Computed values

Crystal & Space group & Case & Method & Remark & V/N [A^3/atom] & observed \\
\hline
Ba3 Mg1 O1 & Pm-3m, no. 221 & - & r2SCAN meta-GGA & - & 34.9 & - \\
Ba1 La1 Mg2 & P4/mmm, no. 123 & - & DFT-LDA & - & 32.5 & - \\
cubic perovskite SrSiO$_3$ & - & -2.4% uniaxial strain along [110] & DFT (PBEsol) & - & 9.7 & unstrained SrSiO3 (C2/c): volume 14.92 Å³/atom (293 K, diffraction) \\
In3GaAs4 & Pmm2 & - & r²SCAN+D3(BJ)-ATM & - & 26.7 & - \\
Ba2ZnO3 & C2/c & - & MACE-MPA-0 (machine-learned potential) & - & 18.3 & volume 17.36 Å³/atom (diffraction) \\
ordered Cd$_{0.4}$Zn$_{0.6}$O & Cm, no. 8 & +1.2% uniaxial strain along [100] & PET-MAD-S 1.6 (machine-learned potential) & - & 13.4 & - \\
ordered Mg$_{0.25}$Cd$_{0.5}$Hg$_{0.25}$S & I-42m, no. 121 & -1% biaxial strain in the (001) plane & PET-OMat-S (machine-learned potential) & - & 25.4 & - \\
S3 Ta1 Te1 W1 & P3m1, no. 156 & +2% uniaxial strain along [1-100] & HSE06+D3(BJ) & - & 19.1 & - \\
Sc3 Se1 Te2 & Immm, no. 71 & - & MACE-MPA-0 (machine-learned potential) & - & 23.8 & - \\
ordered Zr$_{0.5}$Hf$_{0.5}$GeO$_4$ & Immm, no. 71 & at 5 GPa & r2SCAN meta-GGA & - & 10.8 & - \\
C1 N2 Ni1 & R-3m, no. 166 & - & PET-OMat-S (machine-learned potential) & - & 9.8 & C1 N2 Ni1 (P63/mmc): volume 9.98 Å³/atom (293 K, diffraction) \\
As2 Nb1 & C2/m, no. 12 & - & N12 & - & 17.2 & volume 18.01 Å³/atom (295 K, diffraction) \\
Ag2 As3 Cu1 Sr3 & R32, no. 155 & - & DFT (PBEsol) & - & 23.6 & - \\
Al3 Mn4 Si1 & P4/mmm, no. 123 & +2.25% biaxial strain in the (001) plane & MACE-MPA-0 (machine-learned potential) & - & 12.6 & - \\
Al1 Mg1 Zn1 & Cmcm, no. 63 & - & PET-OMAD-S (machine-learned potential) & - & 17.7 & - \\
ordered Sr$_{0.5}$Ca$_{0.5}$SnO$_3$ & Imm2, no. 44 & - & r²SCAN+D3(BJ) & - & 12.8 & - \\
CuAl2-type Ta$_2$Ni & - & +3% biaxial strain in the (001) plane & AM05 & - & 15.7 & unstrained Ta2Ni (I4/mcm): volume 15.55 Å³/atom (diffraction) \\
Ag1 Ga1 S1 Te1 & I2$_1$2$_1$2$_1$, no. 24 & - & DFT (PBEsol) & - & 25.0 & - \\
As1 Ba1 Fe2 P1 & I4mm, no. 107 & -1.5% uniaxial strain along [100] & MS-PBEl & - & 18.5 & - \\
rhombohedral graphite (C) & - & -2.4% biaxial strain in the (0001) plane & rev-vdW-DF2 & - & 8.3 & unstrained C (R-3m): volume 8.74 Å³/atom (diffraction) \\
Ag1 Co4 Zn1 Zr4 & C2/m, no. 12 & - & HISS & - & 16.1 & - \\
Cd1 Hg3 S5 Sn1 & R3m, no. 160 & - & DFT-LDA & - & 25.9 & - \\
Al1 Co1 Ru1 & Cmcm, no. 63 & +0.8% biaxial strain in the (001) plane & HSE06 hybrid DFT & - & 13.4 & - \\
Nb1 Ti1 & Fd-3m, no. 227 & - & PET-OMAD-S (machine-learned potential) & - & 16.9 & - \\
ε-Ti$_2$N & P4$_2$/mnm, no. 136 & -2% biaxial strain in the (110) plane & DFT (PBEsol) & - & 11.7 & unstrained Ti2N (P42/mnm): volume 12.37 Å³/atom (diffraction) \\
V4MoAl & P4/mmm & at 4 GPa & HISS & - & 13.4 & - \\
Co1 O6 Pt3 & Cmmm, no. 65 & - & r²SCAN+rVV10 & not the ground state & 11.0 & - \\
Cl3 Cs1 In1 & R-3, no. 148 & - & r²SCAN+D3(BJ)-ATM & - & 32.8 & - \\
ordered InAs$_{0.75}$Sb$_{0.25}$ & R3m, no. 160 & - & DFT (PBEsol) & - & 29.8 & - \\
Au2 Cu1 In1 Pd1 & P3m1, no. 156 & - & DFT (PBEsol) & - & 17.7 & - \\
L12 HfPt$_3$ & Pm-3m, no. 221 & - & vdW-DF2 & - & 17.8 & HfPt3 (P63/mmc): volume 15.83 Å³/atom (diffraction) \\
VWMo2Si8 & Pmmm & - & HSE06 hybrid DFT & - & 13.1 & - \\